- Cd2Mg3STe4 in R3m, no. 160: r2SCAN+rVV10 (remark: doubtful: it includes the strain energy of another functional's geometry) formation energy -0.85 eV per atom
- Li2O in P4_2/mnm, no. 136, -3.6% biaxial strain in the (110) plane, other dimensions held: r2SCAN+D3(BJ)-ATM lowest optical phonon at the zone centre (negative if imaginary) 87.87 cm⁻¹, mean electronic relative permittivity 2.812, long-wavelength refractive index (mean over directions) 1.677; vs measured: unstrained Li2O (Fm-3m): electronic permittivity = 2.68 (infrared reflectivity); unstrained Li2O (antifluorite (C1), Fm-3m): refractive index = 1.644 (at 589 nm)
- InLiS2 in P3m1, no. 156: DFT (r2SCAN) calculated band gap 2.69 eV; vs measured: InLiS2 (Pna21): band gap = 3.59 eV (298 K)
- O4Ru in C2/c, no. 15: r2SCAN+D3(BJ) volume 14.8 Å³ per atom
- Sc2CH2 in P-3m1, no. 164: r2SCAN+D3(BJ) volume 10.6 Å³ per atom
- LaIn4AgS8 in R3m: DFT (r2SCAN) electron effective mass 0.14 electron masses
- Ba2Br3IO8 in C2, no. 5: DFT (PBEsol) formation energy -0.95 eV per atom
- Y6N3S2O in C2/m: SevenNet-l3i5 (machine-learned potential) shear modulus (Hill average) 65.27 GPa, Young's modulus (Hill average) 168.6 GPa, Poisson's ratio (Hill average) 0.291, longitudinal speed of sound in a polycrystal 6.389 km/s, transverse speed of sound in a polycrystal 3.467 km/s, elastic Debye temperature 450.5 K
- Ag2F6Pt in R-3, no. 148, +1.5% shear strain between [1-100] and [0001]: DFT (PBEsol) static dielectric constant 7.3
- BrClFr2I4K4 in Cm, no. 8: AM05 electron effective mass 0.36 electron masses
- NbPd2 in I4/mmm, no. 139: hybrid DFT (HSE06) formation energy -0.52 eV per atom
- HgLiRbTe2 in Cmme, no. 67: DFT (r2SCAN) electron effective mass 0.38 electron masses
- MoSiTi2 in Ama2, no. 40: DFT (r2SCAN) formation energy -0.50 eV per atom
- AlGaN3Sc in I4mm, no. 107: PET-OMat-S (machine-learned potential) (remark: without LO-TO splitting) highest zone-center phonon 699 cm⁻¹
- AcCuO6Te in P312, no. 149, +1.2% shear strain between [11-20] and [0001]: DFT (r2SCAN) lowest optical phonon at the zone centre (negative if imaginary) 95.70 cm⁻¹
- Bi3BrO4 in P4/mmm, no. 123: DFT (PBEsol) electron effective mass 0.25 electron masses
- AuBa2Cu in P6_3/mmc, no. 194: DFT (LDA) density of states within about 0.4 eV of the Fermi level 0.757 states/eV per atom, energy of mixing from BaCu and BaAu in the P63/mmc structure -45.16 meV/atom
- Ba2CuNiO4 in C2/m, no. 12, -3% biaxial strain in the (001) plane, other dimensions held: evGW0@r2SCAN calculated band gap 2.13 eV
- CsF2I in P6_3/mmc, no. 194: vdW-DF3-opt1 volume 31.3 Å³ per atom
- LiSrP in P-6m2, -2.4% biaxial strain in the (11-20) plane: DFT (PBEsol) energy relative to the unstrained cell 8.936 meV/atom, mean in-plane stress, positive in tension -2.859 GPa
- Br3IO4Y4 in Cm, no. 8: HSE06+D3(BJ) volume 20.8 Å³ per atom
- HfPb2 in P4/nmm, no. 129, on the lattice of HfSb2: hybrid DFT (HSE06) density of states within about 0.2 eV of the Fermi level 0.523 states/eV per atom
- ordered Mg0.5Zn0.5Pd in P4/mmm, no. 123: DFT (r2SCAN) phonon-limited resistivity at 300 K 4.1 μΩ cm
- Au2SbTe in P-6m2, no. 187: r2SCAN+SOC formation energy 0.06 eV per atom